Q: What does DFT (PBEsol) give for CrTaS<sub>4</sub> (space group Cmmm) (-0.75% [010] uniaxial strain)?
A: The longest Cr bond length in the first coordination shell is 2.351 Å and the mean transverse normal strain is 0.117 %.

Q: What does DFT (PBEsol) give for barium sulphite (space group P2<sub>1</sub>/m) (in the unit cell of PbSO<sub>3</sub>)?
A: The mean nearest-neighbour distance is 1.759 Å and the mean bond length between the Ba site and its 9 nearest neighbours is 2.732 Å.

Task: estimate the PET-OMat-S (machine-learned potential) result for YGe2 (space group P6/mmm).
Answer: average volume per atom 21.9 Å^3/atom

Q: What does GW (G0W0@PBE) give for β-caesium chloride?
A: The calculated band gap is 7.59 eV.
In the lab, CsCl (Pm-3m) shows a band gap of 8.3 eV.

Task: estimate the DFT (r2SCAN) result for ZrTi<sub>3</sub>Si<sub>8</sub> (space group Amm2) (-1.5% [100] uniaxial strain).
Answer: strain energy per atom 2.965 meV atom⁻¹ and σ<sub>uniaxial</sub> (tensile > 0) -4.200 GPa

Task: estimate the MACE-MPA-0 (machine-learned potential) result for TaNb (space group P4/nmm).
Answer: ΔH<sub>f</sub> 0.00 eV per atom

Task: estimate the PBEsol+SOC result for SnGe<sub>2</sub>Si<sub>5</sub> (space group P3m1) (+1.6% (0001) biaxial strain).
Answer: calculated band gap 0.00 eV

Q: What does SevenNet-l3i5 (machine-learned potential) give for Ti<sub>7</sub>NiSi<sub>8</sub> (space group Pm) (+2.4% (001) biaxial strain)?
A: The strain energy per atom is 12.24 meV atom⁻¹ and the mean in-plane stress (negative in compression) is 5.313 GPa.

Q: What does vdW-DF-cx give for CdZnSb<sub>4</sub> (space group F222) (remark: doubtful)?
A: The density of states within about 0.2 eV of the Fermi energy is 0.045 states/eV per atom.

Q: What does DFT (PBEsol) give for Ba<sub>2</sub>CoSe<sub>2</sub>O<sub>6</sub>Cl<sub>2</sub> (space group Pnnm) (-1% [010] uniaxial strain) (remark: doubtful)?
A: The average electron effective mass is 5.56 m_0.

Q: What does DFT (PBEsol) give for HfZr<sub>3</sub>O<sub>8</sub> (space group C2/c)?
A: The volumetric mass density is 7.284 g cm⁻³, the mean nearest-neighbour distance is 2.067 Å, the lattice parameter a is 7.156 Å, the cell length b is 20.66 Å, the unit-cell edge length c is 5.060 Å and the conventional-cell β is 135.0 degrees.

Q: What does DFT (PBEsol) give for HfZr2TiO8 (space group I-42m) (-3% biaxial strain in the (110) plane)?
A: The strain energy per atom is 11.11 meV atom⁻¹ and the mean in-plane stress (negative in compression) is -6.547 GPa.

Q: What does DFT (PBE) give for Sc<sub>4</sub>In<sub>2</sub>AlN<sub>7</sub> (space group R3m)?
A: The average volume per atom is 11.5 Å^3/atom.

Q: What does HSEsol give for MgZnO<sub>2</sub> (space group P3m1)?
A: The calculated band gap is 3.40 eV.
In the lab, MgZnO2 (alloy, P63mc) shows a band gap of 4.5 eV (film).

Task: estimate the DFT (PBE) result for Ta2Nb2CN3 (space group P3m1) (+1.5% biaxial strain in the (0001) plane, other dimensions held).
Answer: mean nearest-neighbour distance 2.221 Å, minimum distance from Ta to its nearest neighbors 2.209 Å and longest Ta bond length in the first coordination shell 2.281 Å

Task: estimate the DFT (PBEsol) result for HfTa<sub>2</sub>C<sub>3</sub> (space group Immm).
Answer: average volume per atom 11.3 Å^3/atom

Q: What does DFT (PBEsol) give for Co<sub>2</sub>NiCu (space group R3m) (+0.8% (10-10) biaxial strain)?
A: The density of states within about 0.2 eV of the Fermi energy is 0.882 states/eV per atom, the average Fermi velocity is 3.244 10⁵ m/s, the degree of spin polarisation around E<sub>F</sub> is -60.36 %, the highest spin moment of any atom is 1.609 μ_B, the strain energy per atom is 1.578 meV atom⁻¹ and the mean in-plane stress (negative in compression) is 2.997 GPa.

Task: estimate the DFT (LDA) result for stannic selenide (space group P-3m1) (in the unit cell of PtSe<sub>2</sub>).
Answer: density of states within about 0.2 eV of the Fermi energy 0.341 states/eV per atom and average Fermi velocity 7.492 10⁵ m/s

Task: estimate the PBE+U result for Li2Ti2VO7 (space group P21/m).
Answer: ΔH<sub>f</sub> -2.98 eV per atom

Q: What does DFT (r2SCAN) give for delta-vanadium(III) nitride?
A: The ΔH<sub>f</sub> is -1.18 eV per atom.
When it is measured, the formation enthalpy is -220 kJ/mol.

Q: What does PBEsol+U give for CuCrS2 (space group R3m) (+2% biaxial strain in the (0001) plane)?
A: The calculated band gap is 0.48 eV.
As measured, CuCrS2 (R3m) has a band gap of 0.83 eV (nanostructure, UV-vis-NIR absorption).

Q: What does RPBE give for a two-dimensional (2D) nanosheet of Pb<sub>3</sub>ICl<sub>5</sub>?
A: The calculated smallest valence-to-conduction band gap at the same k-point is 3.065 eV.

Task: estimate the DFT (PBE) result for CsKTeCl<sub>6</sub> (space group F-43m) (-1% [110] uniaxial strain).
Answer: strain energy per atom 0.351 meV atom⁻¹ and σ<sub>uniaxial</sub> (tensile > 0) -0.142 GPa

Task: estimate the PBE+D3 result for Hg4ZnTe5 (space group I-4m2).
Answer: ΔH<sub>f</sub> -0.13 eV per atom